PBE+D3(BJ) run on ordered ZrNCl₀.₅Br₀.₅ (space group Pmm2, orthorhombic), +0.8% biaxial strain in the (001) plane finished: calculated direct gap Eg,dir = 1.753 eV
B3LYP run on stishovite (SiO2) (space group P42/mnm) finished: calculated direct gap Eg,dir = 7.448 eV [lab value: optical gap = 8.75 eV (single crystal, 290 K, optical absorption threshold)]
HSEsol run on InGaAlP₃ (space group P3m1, trigonal), +2% biaxial strain in the (0001) plane finished: calculated direct gap Eg,dir = 1.726 eV
PBEsol0 run on Al₂AsBi (space group R3m, rhombohedral) finished: calculated direct gap Eg,dir = 0.785 eV